| Formula | Space group | Case | lab value | Method | Remark | Result |
|---|---|---|---|---|---|---|
| B8 magnesium telluride | - | +1.5% [1-100]/[11-20] shear strain | - | r²SCAN | - | energy relative to the unstrained cell 0.443 meV/atom; shear stress 0.359 GPa |
| CaPdGa6 | P4/mmm | - | - | DFT-LDA | - | density of states within about 0.2 eV of the Fermi level 0.250 states/eV per atom |
| CaO4Br2 | Ccce | - | - | r2SCAN+D3(BJ) | - | volume 15.5 Å³/atom |
| cubic magnesium yttrium carbide (MgY3C) | Pm-3m, No. 221 | uniaxially strained by +3% along [110] | - | GGA-PBEsol | - | lowest optical phonon at the zone centre (negative if imaginary) 75.20 cm⁻¹ |
| orthorhombic Cu2GeS2Se2Zn | Fmm2, No. 42 | - | Cu2GeS2Se2Zn (alloy, I-4): band gap 1.69 eV (film, external quantum efficiency edge) | OFR2 | - | theoretical band gap 0.17 eV |
| tetragonal Zr2C (dizirconium carbide) | P42/mnm, No. 136 | - | - | r²SCAN | - | phonon-limited resistivity at 300 K 27.4 μΩ cm |
| monoclinic S5SeSr6 | C2/m, No. 12 | biaxial ε∥ = +2.25%, (001) plane | - | MACE-MPA-0 (machine-learned potential) | - | energy relative to the unstrained cell 7.663 meV/atom; mean in-plane stress, positive in tension 1.872 GPa |
| monoclinic ordered Cd0.75Mg0.25S0.25Se0.75 | Pm, No. 6 | - | - | HISS | - | volume 27.0 Å³/atom |
| trigonal Ba2Mg2O2SeTe | P3m1, No. 156 | - | - | SevenNet-0 (machine-learned potential) | - | lowest optical phonon at the zone centre (negative if imaginary) 44.89 cm⁻¹ |
| monoclinic thallium iridium oxide (Tl4IrO4) | C2/m, No. 12 | - | - | GGA-PBEsol | doubtful: two programs disagree under PBEsol | density of states within about 0.2 eV of the Fermi level 0.492 states/eV per atom |
| K4Au4Se3S | Pm | - | - | PET-MAD-S 1.6 (machine-learned potential) | - | formation energy -0.85 eV/atom |
| rhombohedral Se8Te3W | R-3m, No. 166 | at p = 3 GPa | - | HISS | - | density of states within about 0.4 eV of the Fermi level 0.280 states/eV per atom |
| 2H-tungsten(IV) sulfide | - | - | volume 17.68 Å³/atom (diffraction) | r2SCAN+rVV10 | - | volume 18.1 Å³/atom |
| PbFCl-type LaSeF | P4/nmm | - | - | GGA-PBEsol | doubtful | mean electronic relative permittivity 6.633; long-wavelength refractive index (mean over directions) 2.575 |
| KRh2P2 | I4/mmm | - | - | HSE | - | density of states within about 0.2 eV of the Fermi level 0.225 states/eV per atom |
| tetragonal GeSi2 | I41/amd, No. 141 | - | - | SOGGA11 | - | formation energy 0.01 eV/atom |
| monoclinic barium strontium zinc oxide (BaSr2Zn3O6) | C2, No. 5 | - | - | HSE | - | mean electron effective mass 0.38 m_e |
| Sc2GeS | P63/mmc | - | - | r2SCAN+SOC | - | formation energy -1.51 eV/atom |
| Sc2CuGa | P4/mmm | - | - | GGA-PBEsol | - | bulk modulus 93 GPa |
| cubic Ba-Sn compound BaSn2 | Fd-3m, No. 227 | - | - | PBEsol+D3(BJ) | doubtful | density of states within about 0.2 eV of the Fermi level 0.529 states/eV per atom |
| cubic magnesium yttrium oxide (MgY3O) | Pm-3m, No. 221 | - | - | MACE-MPA-0 (machine-learned potential) | - | formation energy -1.26 eV/atom |
| tetragonal WOCl4 (tungsten tetrachloride oxide) | I4, No. 79 | - | - | GLLB-SC | - | theoretical band gap 3.23 eV |
| tetragonal Hf-Pd-Zn compound HfPd5Zn | P4/mmm, No. 123 | - | - | TPSS | - | density of states within about 0.2 eV of the Fermi level 0.518 states/eV per atom |
| tetragonal ordered Si0.1Ge0.9 | I-4m2, No. 119 | uniaxially strained by -0.8% along [110] | - | HSE | - | theoretical band gap 0.86 eV |
| cubic Li-Zr-Ir-Sn compound LiZrIrSn | F-43m, No. 216 | - | - | TM | - | formation energy -0.83 eV/atom |
| orthorhombic lanthanum silver gold silicide (La2Ag3AuSi4) | C222, No. 21 | - | - | vdW-DF-cx | - | density of states within about 0.2 eV of the Fermi level 0.258 states/eV per atom |
| hexagonal indium gallium yttrium phosphide (InGaYP3) | P63mc, No. 186 | - | - | r²SCAN | without LO-TO splitting | highest zone-center phonon frequency 366 cm-1 |
| LuAlCl6 | C2 | - | - | rVV10 | - | shear modulus (Hill average) 9.07 GPa; Young's modulus (Hill average) 23.42 GPa; Poisson's ratio (Hill average) 0.292 |
| monoclinic cesium lithium platinum oxide (Cs2Li2PtO4) | C2/m, No. 12 | - | - | DFT-LDA | doubtful: it includes the strain energy of another functional's geometry | formation energy -1.51 eV/atom |
| tetragonal V-Pd compound V2Pd | P4/nmm, No. 129 | - | - | GGA-PBEsol | - | density of states within about 0.2 eV of the Fermi level 0.889 states/eV per atom; shear modulus (Hill average) 56.97 GPa; Young's modulus (Hill average) 156.1 GPa; elastic constant C11 281.4 GPa; elastic constant C12 157.3 GPa; elastic constant C13 168.6 GPa |
| rhombohedral La2ZnTiO6 (lanthanum zinc titanate) | R-3, No. 148 | - | - | r²SCAN | without LO-TO splitting | highest zone-center phonon frequency 721 cm-1 |
| HfCo2Ag | P4/mmm | - | - | rSCAN | - | density of states within about 0.4 eV of the Fermi level 0.461 states/eV per atom; spin polarisation near the Fermi level -69.16 %; largest spin moment on one atom 0.780 μB |